Simulation summary

formula, symmetry, case, expt., functional, remark, result
GdAu9Si2, I41/amd, -, -, PBE+U, -, net spin moment 0.0 μ_B/atom
CoLa2O6Sn, Fm-3m, -, -, r²SCAN, -, electronic density of states near the Fermi level (within about 0.2 eV) 0.602 states/eV per atom; spin polarization near the Fermi level -100 %; largest atomic spin magnetic moment 2.540 μ_B
PbSiCSn, P3m1, -, -, GGA-PBE, doubtful, average Fermi velocity 7.310 10⁵ m/s
F6GdRb3, Fm-3m, -, -, PBE+U, -, volume 24 Å3/atom
ZrHf3S8, -, "sheet, on the lattice of ZrPb3S8", -, HSE06, -, calculated E_g (direct) 2.467 eV
Al2PSb, R3m, +2.4% shear strain between [1-100] and [11-20], -, SevenNet-l3i5+D3(BJ) (machine-learned potential), -, lowest optical phonon frequency at Γ (imaginary shown as negative) 78.57 cm⁻¹
wurtzite Si0.5Ge0.5, P6_3mc, -2% [1-100] uniaxial strain, -, PET-MAD-S 1.6 (machine-learned potential), -, volume 21 Å3/atom
T′-La2CuO4, I4/mmm, -, "a = 3.81, c = 13.18 Å (tetragonal); La2CuO4 (Cmce): density 7.03 g/cm³ (single crystal, annealed in N2)", GGA-PBEsol, -, calculated density 6.867 g/cm^3; mean nearest-neighbour distance 2.194 Å; lattice constant a 3.962 Å; unit cell dimension c 12.49 Å; mean bond length between the La site and its 4 nearest neighbours 2.354 Å
lithium indium sulfide (LiInS2), Pna2_1, sheared by +0.75% between the [100] and [010] axes, unstrained LiInS2 (Pna21): band gap 3.56 eV (298 K), HSE06@PBE, -, calculated band gap 3.1 eV
ordered ZnS0.5Se0.5, P-4m2, -, -, SevenNet-0+D3(BJ) (machine-learned potential), -, volume 21 Å3/atom
ordered W0.75Mo0.25O3, Amm2, -, -, PET-MAD-S 1.6 (machine-learned potential), -, lowest optical phonon frequency at Γ (imaginary shown as negative) -153.2 cm⁻¹
MgZnO2, C2/m, -, -, LDA, -, volume 9 Å3/atom
GeSi3, P3m1, +1.5% biaxial strain in the (0001) plane, -, LDA, -, volume 21 Å3/atom
orthorhombic-I hafnia, Pbca, -, volume 11.04 Å³/atom (diffraction), MACE-MPA-0 (machine-learned potential), -, volume 12 Å3/atom
In3AlSb2As2, C2, +0.8% biaxial strain in the (100) plane, -, GGA-PBEsol, -, strain-induced change in total energy 0.657 meV atom⁻¹; mean in-plane normal stress in the tension-positive convention 0.556 GPa
PtS2Se2Sn, P2/m, -, -, r2SCAN+D3(BJ)-ATM, doubtful: it relaxed to a cell whose proportions differ from the given one's by over 8%, electron effective mass m* 0.51 m₀
CsO9W3, P6/mmm, +1% [0001] uniaxial strain, -, GGA-PBE, -, electronic density of states near the Fermi level (within about 0.4 eV) 0.122 states/eV per atom
LaPrCl6, P-6, +1.6% biaxial strain in the (0001) plane, -, PET-OMat-S (machine-learned potential), -, volume 27 Å3/atom
cubic barium calcium tungstate, -, "ε_biax = +1.6% in the (001) plane, all other strains zero", -, GGA-PBEsol, doubtful, hole effective mass m_h* harmonically averaged over directions 1.712 m₀; strain-induced change in total energy 6.322 meV atom⁻¹
silicon carbide (SiC), P6_3/mmc, -, -, GGA-PBEsol, -, electronic density of states near the Fermi level (within about 0.2 eV) 0.124 states/eV per atom; structural energy difference relative to the P63mc form 713.6 meV atom⁻¹
Ba2O6PbZr, P4/mmm, -, -, GGA-PBE, -, calculated band gap 1.2 eV
scandium aluminate (ScAlO3), P4/mbm, -, -, GGA-PBE, -, electron effective mass m* 0.82 m₀
disodium tungstate (Na2WO4), Fd-3m, -, -, SevenNet-l3i5 (machine-learned potential), -, lowest optical phonon frequency at Γ (imaginary shown as negative) 81.79 cm⁻¹
spinel CdIn2O4, Fd-3m, +0.8% biaxial strain in the (001) plane, -, GGA-PBE, doubtful, hole effective mass m_h* harmonically averaged over directions 1.782 m₀
rock-salt BaO, Fm-3m, -, "BaO (phase not stated): electron mass 0.59 m_e (600 K, Hall mobility)", GGA-PBEsol, -, electron effective mass m* 0.47 m₀
GaInSSe, Pm, -, -, r2SCAN+D4, doubtful: it includes the strain energy of another functional's geometry, formation energy from the elements -0.7 eV per atom
ordered MgBr1.5I0.5, P3m1, "+3% [11-20] uniaxial strain, lateral dimensions fixed", -, GW (G0W0 from PBE), -, calculated E_g (direct) 4.696 eV
ordered In0.75Ga0.25Se, Cmmm, -, -, GGA-PBEsol, without LO-TO splitting, highest Γ-point phonon frequency 146 cm⁻¹
HISe2Y2, Pmm2, (010) in-plane biaxial strain of +3%, -, PET-MAD-S 1.6 (machine-learned potential), -, strain-induced change in total energy 11.30 meV atom⁻¹; mean in-plane normal stress in the tension-positive convention 2.252 GPa
GeSeSnTe, Cm, -, -, HSE06, -, calculated E_g (direct) 0.365 eV
molybdenum (Mo), -, -, "shear modulus 122 GPa (298 K), Young's modulus 325 GPa (bcc), C11 460 GPa (bcc, single crystal, 298 K), C12 176 GPa (single crystal, 293 K, ultrasonic)", GGA-PBE, -, electronic density of states near the Fermi level (within about 0.2 eV) 0.635 states/eV per atom; average Fermi velocity 7.903 10⁵ m/s; isotropic shear modulus μ (Hill approximation) 118.2 GPa; polycrystalline Young's modulus (Hill) 307.9 GPa; single-crystal elastic constant C11 462.1 GPa; single-crystal elastic constant C12 158.6 GPa
ZrO2, P42/nmc, -2.4% biaxial strain in the (110) plane, -, GGA-PBE, -, strain-induced change in total energy 17.10 meV atom⁻¹; mean in-plane normal stress in the tension-positive convention -10.16 GPa